{"formula": "NiMo", "sg": "No. 11", "xc": "DFT (r2SCAN)", "bulk modulus K [GPa]": 258}
{"formula": "LiC2S2", "sg": "C2/m", "xc": "DFT (PBEsol)", "bulk modulus K [GPa]": 19}
{"formula": "TaVNb2W2C6", "sg": "Amm2", "xc": "MACE-MPA-0 (machine-learned potential)", "bulk modulus K [GPa]": 342}
{"formula": "Zn2HgCdTe4", "sg": "No. 8", "xc": "DFT (PBEsol)", "bulk modulus K [GPa]": 45}
{"formula": "SrAgPtSi2", "sg": "I-4m2", "xc": "hybrid DFT (HSE06)", "bulk modulus K [GPa]": 102}
{"formula": "AlNbHf2", "sg": "No. 123", "xc": "DFT (PBEsol)", "bulk modulus K [GPa]": 130}
{"formula": "Mg2Zn3SSe4", "sg": "R3m", "xc": "DFT (PBEsol)", "bulk modulus K [GPa]": 59}
{"formula": "ZrHfRu", "sg": "I4mm", "xc": "PET-OMat-S (machine-learned potential)", "bulk modulus K [GPa]": 142}
{"formula": "SrAuP", "sg": "P-6m2", "xc": "PET-OMAD-S (machine-learned potential)", "bulk modulus K [GPa]": 68}
{"formula": "TiCu2Ga", "sg": "P4/mmm", "xc": "PET-MAD-S 1.6 (machine-learned potential)", "bulk modulus K [GPa]": 119}
{"formula": "half-Heusler AlLiSi", "xc": "DFT-LDA", "bulk modulus K [GPa]": 69}
{"formula": "In2ICl", "sg": "No. 12", "xc": "DFT (PBEsol)", "bulk modulus K [GPa]": 15}
{"formula": "Ru2ZnMo3V6", "sg": "No. 71", "xc": "MACE-MPA-0 (machine-learned potential)", "bulk modulus K [GPa]": 244}
{"formula": "ZnMg4O5", "sg": "No. 71", "xc": "PET-OMAD-S (machine-learned potential)", "bulk modulus K [GPa]": 171}
{"formula": "Zn2NaCsSb2", "sg": "No. 164", "xc": "DFT (PBEsol)", "bulk modulus K [GPa]": 27}
{"formula": "Pt2TiCaGe", "sg": "No. 119", "xc": "HISS", "bulk modulus K [GPa]": 129}
{"formula": "MgLaAu2Zn2", "sg": "P-3m1", "xc": "hybrid DFT (HSE06)", "bulk modulus K [GPa]": 78}
{"formula": "Ga3TeSe2", "sg": "No. 8", "xc": "PET-OMAD-S+D3(BJ) (machine-learned potential)", "bulk modulus K [GPa]": 34}
{"formula": "SnAlTi4", "sg": "No. 12", "xc": "PET-OMAD-S (machine-learned potential)", "bulk modulus K [GPa]": 112}
{"formula": "AlGa5P3As3", "sg": "No. 156", "xc": "DFT (PBEsol)", "bulk modulus K [GPa]": 77}
{"formula": "Hf2CAs", "sg": "No. 160", "xc": "DFT (PBEsol)", "bulk modulus K [GPa]": 178}
{"formula": "V2Cu4RbCsS8", "sg": "No. 6", "xc": "LC-ωPBE", "bulk modulus K [GPa]": 23}
{"formula": "TiMo3B4", "sg": "Pmm2", "xc": "hybrid DFT (HSE06)", "bulk modulus K [GPa]": 314}
{"formula": "PtRh3", "sg": "Cmmm", "xc": "DFT (PBEsol)", "bulk modulus K [GPa]": 295}
{"formula": "Au2HfSc2", "sg": "No. 164", "xc": "PET-MAD-S 1.6 (machine-learned potential)", "bulk modulus K [GPa]": 107}
{"formula": "Ti2NiPt", "sg": "P4mm", "xc": "PET-OMat-S (machine-learned potential)", "bulk modulus K [GPa]": 143}
{"formula": "AuInTe2", "sg": "I-42d", "xc": "PET-OMat-S (machine-learned potential)", "bulk modulus K [GPa]": 42}
{"formula": "CaMgRa2Se4", "sg": "No. 10", "xc": "PET-MAD-S 1.6+D3(BJ) (machine-learned potential)", "bulk modulus K [GPa]": 46}
{"formula": "AlGeTe3", "sg": "No. 162", "xc": "DFT-LDA", "bulk modulus K [GPa]": 30}
{"formula": "AgTi6Sb2", "sg": "No. 189", "xc": "PET-OMAD-S (machine-learned potential)", "bulk modulus K [GPa]": 120}
{"formula": "Pt2Ta5", "sg": "No. 139", "xc": "EAM (force field)", "remark": "doubtful: it relaxed to a cell whose proportions differ from the given one's by over 8%", "bulk modulus K [GPa]": 192}
{"formula": "GaP (gallium monophosphide)", "sg": "No. 136", "experiment": "GaP (F-43m): bulk modulus = 88.7 GPa", "xc": "DFT (PBEsol)", "bulk modulus K [GPa]": 78}